formula	space group	case	functional	ΔHf [eV per atom]	experiment
Rb2Ni4O8(CO3)	P3m1	-	r2SCAN+rVV10	-1.26	-
U3IrSb4	I-42d	-	PBE	-0.31	-
TcBr3	Fddd	-	r2SCAN+rVV10	-0.50	-
KNaMo6Se6	P-6	-	r2SCAN	-0.79	-
CaYMn4Ge4	P4/mmm	-	r2SCAN	-0.55	-
Rb2AgRhI6	Fm-3m	-	r2SCAN+rVV10	-0.82	-
Co2(AsO4)Cl	P2_1/m	-	r2SCAN	-1.25	-
Lu3BiO6	Ibca	-	r2SCAN	-3.17	-
UO2	Pnma	-	r2SCAN+U	-3.57	UO2 (cubic, Fm-3m): formation enthalpy -3.748 eV/atom (298 K)
AgInTe2	P-4m2	-	r2SCAN+rVV10	-0.32	AgInTe2 (I-42d): formation enthalpy -123 kJ/mol
Tl3Al2F9	R3m	-	r2SCAN	-3.04	-
LiCu3Si	Cmcm	-	r2SCAN	-0.15	-
Li2CrF6	P4_2/mnm	-	r2SCAN+U	-2.95	-
BeSnF4	P4/n	-	rev-vdW-DF2	-2.85	-
K3MnO3I	P6_3/m	-	r2SCAN+rVV10	-1.92	-
TlCuO	I-4	-	r2SCAN+rVV10	-0.58	-
RuO2	Pnma	NSP calculation	r2SCAN	-1.06	RuO2 (P42/mnm): formation enthalpy -305 kJ/mol
Cd4Te3Se	I-42m	-	HSE06	-0.63	-
ScTiC2	R-3m	-	PBE	-0.50	-
NOBr	Pnma	-	r2SCAN+D4	0.07	-
LaNiSi3	I4mm	-	r2SCAN	-0.67	-
NiTiAs2O6	R3	-	r2SCAN+rVV10	-1.91	-
CuCoO3	R32	-	r2SCAN+U	-0.91	-
SrCo2AlO6	C2/m	-	r2SCAN	-2.19	-
PbSiO3	P2_12_12_1	-	PBE	-2.15	PbSiO3 (P2/c): formation enthalpy -1145 kJ/mol, or -2.373 eV/atom (298.15 K, critical evaluation of thermochemical measurements)
TlReOCl5	Ama2	-	r2SCAN+rVV10	-1.11	-
Cs2Sr3Si8	R-3m	-	r2SCAN	-0.27	-
alpha-LiAlO2	R-3m	-	r2SCAN	-2.98	LiAlO2 (phase not stated): formation enthalpy -1190 kJ/mol (298 K)
K2H4Si3B2O12	Fdd2	-	r2SCAN+rVV10	-2.35	-
BeSO4	Pc	-	HSE06	-1.92	BeSO4 (α, I-4): formation enthalpy -288.05 kcal/mol (298 K)
RbY2SbO5	Fmmm	-	r2SCAN	-2.66	-
GeBr3	C2/m	-	r2SCAN+D4	-0.65	-